Simulation summary

HSE06 predicts that CaPbSO6 (space group P312) (remark: without LO-TO splitting) has a highest zone-center phonon frequency of 752 cm-1.
PBEsol gives ZnPb3Te4 (space group C2/m, #12) (remark: without LO-TO splitting) a highest zone-center phonon frequency of 117 cm-1.
PBEsol predicts that In3As2Sb (space group P31m, #157) (remark: without LO-TO splitting) has a highest zone-center phonon frequency of 219 cm-1.
rVV10 predicts that AlBr2I (space group P-1, #2) (remark: without LO-TO splitting) has a highest zone-center phonon frequency of 426 cm-1.
SevenNet-l3i5 (machine-learned potential) gives Nb3ZrC4 (space group I4/mmm, #139) (remark: without LO-TO splitting) a highest zone-center phonon frequency of 602 cm-1.
r2SCAN gives HfZnCu2S4 (space group I-42m, #121) (remark: without LO-TO splitting) a highest zone-center phonon frequency of 373 cm-1.
PET-OMAD-S (machine-learned potential) predicts that ordered Sn0.5Ge0.5S2 (space group I-4, #82) (ε_biax = +3% in the (100) plane) (remark: without LO-TO splitting) has a highest zone-center phonon frequency of 378 cm-1.
r²SCAN+D3(BJ) predicts that AsTeCl (space group P63mc, #186) (remark: without LO-TO splitting) has a highest zone-center phonon frequency of 265 cm-1.
PBEsol gives GaAu (space group P-6m2, #187) (remark: without LO-TO splitting) a highest zone-center phonon frequency of 157 cm-1.
PBEsol+SOC predicts that Au2Ba (space group P6/mmm, #191) (remark: without LO-TO splitting) has a highest zone-center phonon frequency of 114 cm-1.
PET-OMat-S (machine-learned potential) gives Mo2V (space group P-3m1, #164) (remark: without LO-TO splitting) a highest zone-center phonon frequency of 249 cm-1.
PBEsol gives Na2FrI2Br (space group Cm, #8) (remark: without LO-TO splitting) a highest zone-center phonon frequency of 169 cm-1.
HSE06 gives Mg2ZnGa5 (space group Cmmm) (remark: without LO-TO splitting) a highest zone-center phonon frequency of 235 cm-1.
PET-OMAD-S (machine-learned potential) gives V3HfP2 (space group I4mm, #107) ((110) biaxial strain, ε∥ = +1.5%, ε⊥ = 0) (remark: without LO-TO splitting) a highest zone-center phonon frequency of 393 cm-1.
r2SCAN gives AlCdSbS (space group R3m, #160) (remark: without LO-TO splitting) a highest zone-center phonon frequency of 409 cm-1.
PBEsol predicts that SnGe7 (space group Pmm2) (remark: without LO-TO splitting) has a highest zone-center phonon frequency of 276 cm-1. In the lab, Ge0.875Sn0.125 (alloy, diamond cubic, biaxially strained, Fd-3m) shows a highest zone-centre phonon of 291.1 cm⁻¹ (film, 300 K, Raman spectroscopy).
PBEsol predicts that alpha-IrV (space group Cmmm, #65) (remark: without LO-TO splitting) has a highest zone-center phonon frequency of 339 cm-1.
HISS predicts that InZn2LiSe4 (space group I-42m, #121) (remark: without LO-TO splitting) has a highest zone-center phonon frequency of 378 cm-1.
PET-OMAD-S (machine-learned potential) gives Ta2AlC MAX phase (space group P63/mmc) (+1.2% biaxial strain in the (10-10) plane) (remark: without LO-TO splitting) a highest zone-center phonon frequency of 673 cm-1.
PBEsol gives Si (space group C2/m, #12) (at 0.5 GPa) (remark: without LO-TO splitting) a highest zone-center phonon frequency of 536 cm-1. In experiments on Si (Fd-3m) at ambient pressure, the highest zone-centre phonon is 521 cm⁻¹ (at room temperature, by Raman spectroscopy).
PBEsol gives IrHf2 (space group I4/mcm, #140) (remark: without LO-TO splitting) a highest zone-center phonon frequency of 197 cm-1.
PET-MAD-S 1.6 (machine-learned potential) predicts that Pb4Cd2Se5Te (space group P-3m1) (+1.5% biaxial strain in the (0001) plane, other dimensions held) (remark: without LO-TO splitting) has a highest zone-center phonon frequency of 148 cm-1.
r2SCAN predicts that SrCsH2F (space group P4/mmm, #123) (ε_biax = +3% in the (001) plane) (remark: without LO-TO splitting) has a highest zone-center phonon frequency of 918 cm-1.
BEEF-vdW predicts that AuCs2Br (space group P4/mmm, #123) (in the Cs2AuCl lattice) (remark: without LO-TO splitting) has a highest zone-center phonon frequency of 75 cm-1.
HSE06 predicts that VNi6Bi (space group P4/mmm) (-2% biaxial strain in the (001) plane) (remark: without LO-TO splitting) has a highest zone-center phonon frequency of 293 cm-1.
PBEsol predicts that Al3GaInP5 (space group Imm2, #44) ((001) biaxial strain, ε∥ = +1%, ε⊥ = 0) (remark: without LO-TO splitting) has a highest zone-center phonon frequency of 449 cm-1.
r²SCAN+D3(BJ) gives S (space group Cmcm, #63) (at 8 GPa) (remark: without LO-TO splitting) a highest zone-center phonon frequency of 769 cm-1. Experiment gives S (orthorhombic S8, Fddd) at ambient pressure a highest zone-centre phonon of 470 cm⁻¹ (powder, Raman).
PBEsol gives In3GaP3As (space group Cm) (+2.4% biaxial strain in the (001) plane) (remark: without LO-TO splitting) a highest zone-center phonon frequency of 329 cm-1.
PET-OMAD-S (machine-learned potential) predicts that PtAs2 (space group C2/c) (remark: without LO-TO splitting) has a highest zone-center phonon frequency of 278 cm-1.
MEAM (force field) predicts that NiFeMn2 (space group Pmm2, #25) (at 4 GPa) (remark: without LO-TO splitting) has a highest zone-center phonon frequency of 264 cm-1.
PBEsol predicts that AlGa2In2As5 (space group I-4m2, #119) (remark: without LO-TO splitting) has a highest zone-center phonon frequency of 358 cm-1.
PBEsol predicts that Zn2Ba2PSbF2 (space group P4mm, #99) (remark: without LO-TO splitting) has a highest zone-center phonon frequency of 284 cm-1.